First-principles data

CoNiSn6 (R-3) was studied in r2SCAN meta-GGA (remark: without LO-TO splitting), where its highest zone-center phonon equals 240 cm⁻¹.
orthorhombic Na2SiSe3 (#36) was studied in DFT (PBEsol), where its hole mass (harmonic mean over directions) equals 0.985 m_e, its shear modulus (Hill average) equals 8.36 GPa, its Young's modulus (Hill average) equals 22.57 GPa, its Poisson's ratio (Hill average) equals 0.350 and its longitudinal speed of sound in a polycrystal equals 3.401 km/s.
Within PET-MAD-S 1.6 (machine-learned potential), ZnTe (P6422) (-2.4% biaxial strain in the (11-20) plane) is found to have a volume of 25.2 Å³ per atom. In the lab, unstrained ZnTe (F-43m) shows a volume of 28.22 Å³/atom (diffraction).
rhombohedral Ga4AlN2As3 (#160) (+1% biaxial strain in the (0001) plane) was studied in r2SCAN meta-GGA, where its volume equals 18.0 Å³ per atom.
Ga7As3Bi4 (R3m) (on the lattice of Al7As3Bi4) was studied in DFT (PBEsol), where its density of states within about 0.4 eV of the Fermi level equals 0.112 states/eV per atom.
Within OFR2, tetragonal Sb5Te2 (#139) is found to have a density of states within about 0.2 eV of the Fermi level of 0.443 states/eV per atom.
Within DFT (PBEsol), monoclinic Ba2SrMgS4 (#10) is found to have an electron effective mass of 0.44 electron masses.
Within DFT (PBEsol), tetragonal BeCu2GeS4 (#82) is found to have a volume of 16.8 Å³ per atom.
Within DFT (PBEsol), Li2MgSiS4 (I-4) (+2% biaxial strain in the (001) plane, other dimensions held) is found to have an electron effective mass of 0.51 electron masses.
Within DFT (PBEsol), rhombohedral RbNa2Ag3P2 (#166) (remark: without LO-TO splitting) is found to have a highest zone-center phonon of 330 cm⁻¹.
4H-SiC was studied in DFT (PBEsol), where its electron effective mass equals 0.35 electron masses. Experiment gives SiC (P63mc) an electron mass of 0.36 m_e (4H, conductivity).
Within HSE06 hybrid DFT, monoclinic Sc4CoRh5Sn4 (#6) is found to have a calculated band gap of 0.00 eV.